First-principles data

At the DFT-PBEsol level, phenacite-type Ge3N4 ((0001) biaxial strain, ε = +0.5%) shows an energy relative to the unstrained cell of 0.599 meV/atom and a mean in-plane stress, positive in tension of 2.031 GPa.

According to r2SCAN+SOC, Ti2TaCu3 [P3m1] (remark: doubtful: it includes the strain energy of another functional's geometry) has a formation energy of 0.21 eV/atom.

According to DFT-PBE, tetragonal YC2 [I4/mmm] (+3% biaxial strain in the (100) plane) has a volume of 14.6 Å³/atom. When unstrained YC2 (I4/mmm) is measured, the volume is 13.95 Å³/atom (diffraction).

According to DFT-PBEsol, CaCu5-type LaCo5 [P6/mmm, #191] has a density of states within about 0.2 eV of the Fermi level of 1.585 states/eV per atom, a spin polarisation near the Fermi level of -79.61 % and a largest spin moment on one atom of 1.449 μB. As measured, it has an ordered moment of 1.76 μB (for Co, 293 K, time-of-flight neutron powder diffraction).

According to SevenNet-l3i5 (machine-learned potential), PtCoSi2 [P2_1/m, #11] has a shear modulus (Hill average) of 50.37 GPa and a Young's modulus (Hill average) of 138.0 GPa.

At the rSCAN level, tetragonal CsO2 (pressurized to 6 GPa) shows a density of states within about 0.2 eV of the Fermi level of 2.033 states/eV per atom and a mean Fermi velocity of 1.150 10⁵ m/s.

At the DFT (LDA) level, β-MnO2 [P4_2/mnm, #136] (uniaxial strain ε = +2.25% along [110]) shows a net magnetic moment of 0.01 μB/atom.

According to DFT-PBEsol, BaSb2O6 [P-31m, #162] has a lattice constant a of 5.335 Å, a lattice constant c of 5.750 Å, a density of 5.587 g/cm³, a mean distance to the nearest neighbour of 2.085 Å, a shortest distance from Ba to its first shell of neighbours of 2.689 Å and a longest distance from Ba to its first shell of neighbours of 2.689 Å. Measurements on it find a = 5.304, c = 5.76 Å (294 K, diffraction).

At the DFT-PBE level, w-BN [P6_3mc, #186] ((0001) biaxial strain, ε = +1.5%) shows a mean electron effective mass of 0.42 m_e.

At the PET-OMat-S+D3(BJ) (machine-learned potential) level, SnO2 [P4_2/nmc, #137] (remark: doubtful: the cell is unstable against strain in DFT) shows an elastic constant C11 of 247.2 GPa, an elastic constant C12 of 238.0 GPa, an elastic constant C13 of 71.31 GPa, an elastic constant C33 of 182.7 GPa and an elastic constant C44 of -16.10 GPa.

According to GW (G0W0 from PBE), wurtzite AlP has a theoretical smallest direct gap of 3.449 eV. Experimentally, AlP (zincblende, F-43m) has a smallest direct gap of 3.63 eV (at zone centre, extrapolated to 0 K).

At the PBE+U level, EuSm2S4 [I-42d, #122] shows a lattice constant a of 8.600 Å and a lattice constant c of 8.573 Å.

At the GFN1-xTB (tight binding) level, GaAl2PAs2 [P3m1] (+1.5% uniaxial strain along [0001]) shows an energy relative to the unstrained cell of 1.641 meV/atom and a uniaxial stress, positive in tension of 1.585 GPa.

According to DFT-HSE06, SiGeC2 [P-6m2] has a theoretical band gap of 1.97 eV.

At the HSEsol level, ordered Si0.5Sn0.5 [P6_3mc, #186] shows a theoretical band gap of 0.71 eV.

According to PBE+D3(BJ), Ba8As4OH2 [I4/mmm, #139] has a volume of 31.3 Å³/atom.

At the DFT-PBEsol level, Co4Cu3Al7 [P3m1, #156] (uniaxial strain ε = +1.6% along [11-20]) shows a net magnetic moment of 0.21 μB/atom.

At the DFT-PBE level, PdZnAl4 [I422, #97] (+2.4% biaxial strain in (100), no Poisson relaxation) shows a density of states within about 0.2 eV of the Fermi level of 0.382 states/eV per atom, an energy relative to the unstrained cell of 11.44 meV/atom and a mean in-plane stress, positive in tension of 4.484 GPa.

According to optB88-vdW, PtMoS4 [P2/m, #10] (pressurized to 1 GPa) has a density of states within about 0.2 eV of the Fermi level of 0.579 states/eV per atom.

According to DFT-PBEsol, BeCd4Se2Te3 [Cm, #8] (uniaxial strain ε = +1% along [001]) has a volume of 28.8 Å³/atom.

According to DFT (LDA), cubic Rb2Te has a theoretical band gap of 1.87 eV. In experiments on Rb2Te (phase not stated), the band gap is 3.3 eV.

According to DFT-PBE, ordered Ta0.5Nb0.5N [P-6m2, #187] (uniaxial strain ε = +3% along [11-20]) has a density of states within about 0.2 eV of the Fermi level of 0.075 states/eV per atom, an energy relative to the unstrained cell of 14.73 meV/atom and a uniaxial stress, positive in tension of 14.29 GPa.

At the SCAN level, a free-standing 2D crystal of TiPt2S2Se4 (εxx = +2%, other strain components zero, x ∥ shortest lattice vector) (remark: doubtful) shows an ionization energy of 5.95 eV.

According to r2SCAN0, YScAlN3 [P3m1] (+1.5% biaxial strain in the (0001) plane, other dimensions held) has a theoretical smallest direct gap of 3.723 eV.

According to r2SCAN+rVV10, PbGe3Se4 [Pm, #6] (+3% biaxial strain in (001), no Poisson relaxation) has a hole mass (harmonic mean over directions) of 0.720 m_e, an energy relative to the unstrained cell of 11.24 meV/atom and a mean in-plane stress, positive in tension of 2.364 GPa.

According to DFT-PBEsol, rock salt SrTe [Fm-3m, #225] (remark: without LO-TO splitting) has a highest zone-center phonon frequency of 120 cm-1.

According to optB88-vdW, 3R-TaS2 has a density of states at the Fermi level of 0.800 states/eV per atom and a mean Fermi velocity of 2.687 10⁵ m/s.

At the PET-MAD-S 1.6 (machine-learned potential) level, NbAl5 [P6322] shows a shear modulus (Hill average) of 49.99 GPa, a Young's modulus (Hill average) of 129.9 GPa, an elastic constant C11 of 152.5 GPa, an elastic constant C12 of 88.02 GPa, an elastic constant C13 of 67.54 GPa and an elastic constant C33 of 225.9 GPa.

According to DFT-PBEsol, Hf3ZrO8 [P-1] (P-1 order with 41% unlike pairs) has an energy relative to the P1 order with 50% unlike pairs of 0.061 meV/atom.

According to DFT (LDA), ordered Sn0.5Ge0.5N [P-6m2, #187] has a density of states within about 0.2 eV of the Fermi level of 0.521 states/eV per atom.

According to PET-OMat-S (machine-learned potential), In5Ga2P4As3 [R3m, #160] has a bulk modulus of 56 GPa.

At the r2SCAN+D3(BJ) level, Zn4SiGe3N8 [P1, #1] (uniaxial strain ε = +2.4% along [010]) shows a hole mass (harmonic mean over directions) of 0.985 m_e, an energy relative to the unstrained cell of 4.078 meV/atom and a uniaxial stress, positive in tension of 4.772 GPa.